{"formula": "CsKInBi", "sg": "R3m, no. 160", "case": "external pressure of 1 GPa", "xc": "MACE-MPA-0+D3(BJ) (machine-learned potential)", "volume [Å³ per atom]": 40.6}
{"formula": "Ga₄AlBAs₆", "sg": "P3m1, no. 156", "case": "(112̄0)-plane biaxial strain: -2%", "xc": "HSE06", "volume [Å³ per atom]": 20.7}
{"formula": "Rb₂Na₂Pb₄SbAs₃", "sg": "Cm, no. 8", "xc": "HSE06", "volume [Å³ per atom]": 33.4}
{"formula": "chlorothiazide form I (C₇H₆ClN₃O₄S₂)", "experimental value": "volume = 11.34 Å³/atom (130 K, diffraction)", "xc": "HSE06+D3", "volume [Å³ per atom]": 11.4}
{"formula": "K₂BaMnV₂O₈", "sg": "P3̄m1, no. 164", "case": "(112̄0)-plane biaxial strain: +2%", "experimental value": "unstrained K2BaMnV2O8 (P-3m1): volume = 15.02 Å³/atom (293 K, diffraction)", "xc": "MACE-MPA-0 (machine-learned potential)", "volume [Å³ per atom]": 16.0}
{"formula": "Al₅N₃Sb₂", "sg": "I4/mmm, no. 139", "xc": "r2SCAN", "volume [Å³ per atom]": 15.6}
{"formula": "YLu₂Au₃", "sg": "P4/mmm, no. 123", "xc": "LAK", "volume [Å³ per atom]": 22.9}
{"formula": "C₆H₈O₄", "sg": "P1, no. 1", "case": "(010)-plane biaxial strain: +1.2%", "experimental value": "unstrained C6H8O4 (P1): volume = 9.21 Å³/atom (293 K, diffraction)", "xc": "PET-OMAD-S+D3(BJ) (machine-learned potential)", "volume [Å³ per atom]": 8.6}